| formula | symmetry | case | functional | remark | result | lab value |
|---|---|---|---|---|---|---|
| MgV2O5 | Cmcm | - | HSE06 hybrid DFT | - | calculated electronic band gap 3.8 eV | - |
| Ir7Lu | Fm-3m | - | r2SCAN meta-GGA | - | theoretical density 21.15 g/cm^3; energy above the convex hull of competing phases 38 meV per atom; cohesion energy 7.07 eV per atom; density of states at the Fermi level 0.65 per eV per atom | - |
| alpha-MnMoO4-type chromium vanadate | - | - | r2SCAN+U | - | cell volume per atom 12 A^3/atom | volume = 11.66 Å³/atom (293 K, diffraction) |
| Mg5Y4Sr | P4/mmm | - | r2SCAN meta-GGA | the magnetic order is undecided | magnetic moment per atom 0.0 μ_B/atom | - |
| Ti3ZrGe2 | I4mm | - | r2SCAN meta-GGA | - | magnetic moment per atom 0.0 μ_B/atom | - |
| CaPtGe | Pnma | - | r2SCAN meta-GGA | - | elastic shear modulus 40 GPa; modulus of elasticity in tension 105 GPa | - |
| CuSrNa | P-3m1 | - | r2SCAN meta-GGA | - | theoretical density 2.72 g/cm^3; cohesion energy 2.28 eV per atom; density of states at the Fermi level 0.549 per eV per atom | - |
| Zn3Zr3C(110) | Fd-3m | - | r2SCAN meta-GGA | - | vacuum work function 3.4 eV | - |
| ZnSb2 | I4122 | - | r2SCAN+rVV10 | - | theoretical density 6.27 g/cm^3; energy above the convex hull of competing phases 77 meV per atom; cohesion energy 2.40 eV per atom; density of states at the Fermi level 0.02 per eV per atom | - |
| Hf4NbGe4 | Pnma | (031) surface | r2SCAN meta-GGA | - | vacuum work function 4.2 eV | - |
| ScSb3Te6 | R-3m | - | strained cells' levels (r2SCAN, without spin-orbit coupling) | - | deformation potential constant E_1 for electrons 0.4 eV | - |
| AlSi3C3N | Pm | - | r2SCAN meta-GGA | - | cell volume per atom 10 A^3/atom | - |